First-principles data

formula  space group  case  theory  result  experiment
Ba3Bi2TeO9  P-3c1  -  PBE0  calculated Eg^dir 3.95 eV  -
K2Au2SnS4  P-1  on the r2SCAN+rVV10 structure  CAM-B3LYP  calculated Eg^dir 5.65 eV  -
alpha-MoO3  Pnma  -  optB86b-vdW  a-axis length 14.132 angstrom; b 3.699 angstrom; c lattice constant 3.909 angstrom  a = 13.86, b = 3.697, c = 3.962 Å (diffraction, on the paper's own axes)
Mg10Si3O14(OH)4  Pnn2  -  BEEF-vdW  G (polycrystalline average) 87.9 GPa; E_iso 216 GPa; Poisson's ratio (polycrystalline average) 0.232; C11 257 GPa; C12 59.2 GPa; C13 82.5 GPa  Mg10Si3O14(OH)4 (superhydrous B, Pnnm): shear modulus = 96.99 GPa (Hill average of single-crystal elastic constants), Poisson's ratio = 0.24 (Hill average of single-crystal elastic constants)